r2SCAN meta-GGA gives BaPb<sub>14</sub>Ti<sub>16</sub>SnO<sub>48</sub> (space group Pmm2) a ρ of 7.32 g/cm^3, an energy relative to competing phases of 10 meV/atom and a cohesive energy (E<sub>coh</sub>) of 5.79 eV atom⁻¹. Boltzmann equation in PET-MAD, on a structure that the potential relaxed and DFT didn't gives SnS (space group Cmc2<sub>1</sub>) (temperature: 300) a fractional contribution of the wave-like channel to κ<sub>ph</sub> at T = 300 K from the BTE using a machine-learning potential (MLP) of 2.40 %, a proportion of heat-carrying phonon scattering due to 4-phonon interactions at 300 K (Peierls-Boltzmann equation, machine-learning force field) of 9.0 %, a phonon mean free path at 50% cumulative lattice thermal conductivity at 300 K (BTE, machine-learning potential) of 15.0 nm, a lattice thermal conductivity along the a axis at 300 K from the Boltzmann transport equation with a machine learning interatomic potential of 5.17 W/m-K, a b-axis lattice thermal conductivity at 300 K (machine-learned interatomic potential, phonon BTE) of 1.06 W/m-K and a c-axis lattice thermal conductivity at 300 K from the Boltzmann transport equation with a machine-learned potential of 2.62 W/m-K. When SnS (Pnma) is measured, the thermal conductivity is 2.42 W/(m K) (single crystal, 300 K, light flash and DSC) and the thermal conductivity is 3.03 W/(m K) (single crystal, 298 K, lattice part, before Se alloying). r2SCAN meta-GGA predicts that Dy<sub>3</sub>PaNi<sub>4</sub>B<sub>16</sub> (space group I-4m2) (remark: 4f moments left out) has a magnetic moment of 0.00 μB per atom. r2SCAN meta-GGA predicts that Ra<sub>3</sub>Ba<sub>4</sub>AcCoHf<sub>7</sub>O<sub>24</sub> (space group P3) has a shear modulus of 83 GPa and a Young's modulus of 211 GPa. r2SCANh predicts that cubic perovskite PbZrO<sub>3</sub> has an optical dielectric constant of 5.80, a lowest zone-center optical phonon frequency of -136 cm⁻¹ and a highest Γ-point phonon frequency including LO–TO splitting of 702 cm⁻¹. In experiments on PbZrO3 (Pbam), the electronic permittivity is 4.8. r2SCAN meta-GGA predicts that the (13-2) surface of Pd3CuZn5 (space group C2/m) has an E<sub>surf</sub> of 1.21 J/m^2. r2SCAN meta-GGA predicts that Ni3Cu (space group Pm-3m) has a formation energy per atom of 0.05 eV atom⁻¹. r2SCAN meta-GGA predicts that ScAl2N3 (space group Pmn21) has a calculated VBM–CBM gap of 3.07 eV.